Simulation summary

Formula & Space group & Case & Method & Remark & Result & experiment \\
\hline
(001)-oriented FeSi-type RhSn surface & - & 5.1 Å slab & PBE & - & work function 4.5 eV & - \\
(001)-oriented IrCoSi$_2$ surface & P2$_1$ & 9.2 Å slab & PBEsol & - & work function 4.7 eV & - \\
Sn$_4$S$_5$Te$_2$Se & Pm & - & PBE+D3(BJ) & - & formation energy -0.4 eV per atom & - \\
LaRhGe3 & I4mm & (100) surface, 4.4 Å film & MACE-MPA-0 (machine-learned potential) & - & surface energy 0.9 J/m² & - \\
In3GaN4 & C2/m & - & PBEsol & - & mean distance from Ga to its 6 nearest neighbours 2.198 Å & - \\
Ga3Al3As2Sb4 & P1 & Cd substituting for Al (next to 2 As and 2 Sb), 1 in 6 & PET-OMat-S (machine-learned potential) & - & substitution energy 0.5 eV & - \\
In$_3$AlO$_6$ & R3 & - & PBE & - & mean electron effective mass 0.18 electron masses & - \\
La$_4$PN$_3$ & Pm$\bar{3}$m & - & PBEsol & doubtful: it includes the strain energy of another functional's geometry & energy of mixing from LaN and LaP in the Fm-3m structure 242.5 meV/atom & - \\
(010)-oriented Cs$_4$PdNiSb$_4$ surface & C2/m & 11.3 Å slab & PBE & doubtful: it includes the strain energy of another functional's geometry & surface energy 0.2 J/m² & - \\
CdI2-type NiO$_2$ & - & freestanding sheet, 4-layer & HSEsol & - & computed band gap 2.3 eV & - \\
Mo$_4$AlCP$_2$ & P$\bar{3}$m1 & V$_\text{Mo}^{0}$ defect (next to 3 C), 32-atom supercell, elemental reference states & PBE & - & formation energy 0.7 eV & - \\
YScAlN$_3$ & P3m1 & V$_\text{Y}^{0}$ defect, 24-atom supercell, elemental reference states & PET-OMat-S+D3(BJ) (machine-learned potential) & - & formation energy 7.9 eV & - \\
(010)-oriented Ta$_2$O$_5$ surface & Cmmm & 19.4 Å slab & LDA & - & surface energy 0.9 J/m² & - \\
Ag & Fm$\bar{3}$m & - & PBE & - & density of states within about 0.4 eV of the Fermi level 0.301 states/eV per atom; shear modulus (Hill average) 27.46 GPa; Young's modulus (Hill average) 74.84 GPa; elastic constant C11 110.5 GPa; elastic constant C12 80.86 GPa; elastic constant C44 41.43 GPa & shear modulus 29 GPa (polycrystal, cast block, average over directions, torsion), Young's modulus 82.7 GPa (293 K, isotropic aggregate), C11 119 GPa (single crystal), C12 93 GPa (cubic, single crystal, 298 K, adiabatic), C44 46.4 GPa (single crystal, 300 K, ultrasonic pulse-echo) \\
(11$\bar{2}$0)-oriented Mg$_3$STe$_2$ surface & P3m1 & 10.9 Å slab & HSE06@PBE & - & computed smallest direct gap 3.085 eV & - \\
GeBi$_2$Te$_4$ & R3m & - & LDA & - & formation energy -0.1 eV per atom & GeBi2Te4 (R-3m): formation enthalpy -114 kJ/mol, or -0.169 eV/atom \\
NaBa3N & P63/mmc & (11-20) surface, 8.3 Å film & PBEsol & - & surface energy 0.3 J/m² & - \\
In$_3$PAsSb & Imm2 & V$_\text{In}^{0}$ defect (next to 2 As and 2 P), 30 atoms per supercell & r2SCAN & - & mean outward shift of the defect site's first shell of neighbours -0.205 Å; largest shift of a host atom 0.312 Å & - \\
Al$_2$PN & P$\bar{4}$m2 & - & HSE06 & - & computed band gap 0.0 eV & - \\
HfTa$_2$C$_3$ & P$\bar{3}$m1 & Ta$_\text{Hf}^{0}$ defect, 24 atoms per supercell & r2SCAN & - & density of states within about 0.4 eV of the Fermi level 0.286 states/eV per atom & - \\
LaMn$_2$Ge$_2$ & I4/mmm & V$_\text{La}^{0}$ defect, 25 atoms per supercell & PBE & - & density of states within about 0.4 eV of the Fermi level 0.726 states/eV per atom; spin polarisation near the Fermi level -29.08 %; net spin moment of the cell 20.72 μB; largest spin moment on one atom 2.251 μB & - \\
Y$_2$TaNbO$_8$ & C2 & - & PBEsol & - & volume 12 Å³ per atom & - \\
ScSbSeTe$_2$ & - & Pb$_\text{Sb}$ defect in a sheet, substitution level 1/7 & PBEsol & doubtful & substitution energy -0.6 eV & - \\
Ge3Si3N8 & R-3m & neutral Si-on-Ge antisite (4-fold site), 28-atom cell, from the pure elements & PET-OMat-S (machine-learned potential) & - & formation energy -1.8 eV & - \\
(100)-oriented Ti$_3$MoN$_2$ surface & Imm2 & 4.2 Å slab & PET-MAD-S 1.6 (machine-learned potential) & - & surface energy 2.1 J/m² & - \\
1T-TiSe$_2$ & - & freestanding sheet, 4-layer & PBE+D3(BJ) & - & cleavage energy 0.6 J/m² & - \\
FeSe & - & freestanding sheet & r2SCAN & doubtful & density of states within about 0.4 eV of the Fermi level 0.682 states/eV per atom & - \\
Mn2CoNi & P4/mmm & (110) surface, 6.1 Å film & PBEsol & - & work function 4.7 eV & - \\
YTiGe & P4/nmm & H$_\text{i}^{0}$ defect, 24 atoms per supercell & optB88-vdW & - & density of states within about 0.4 eV of the Fermi level 0.985 states/eV per atom & - \\
LaTh3Zn2 & Fmm2 & (110) surface, 4.8 Å film & r2SCAN & doubtful & density of states within about 0.2 eV of the Fermi level 1.354 states/eV per atom & - \\
SiGe & Iba2 & (100) surface, 6.8 Å film, hydrogen-capped & PBE & - & ionization potential 4.3 eV & - \\
WMo$_3$Se$_3$Te$_5$ & Pm & - & PBE+D3(BJ) & - & density of states within about 0.4 eV of the Fermi level 0.325 states/eV per atom & - \\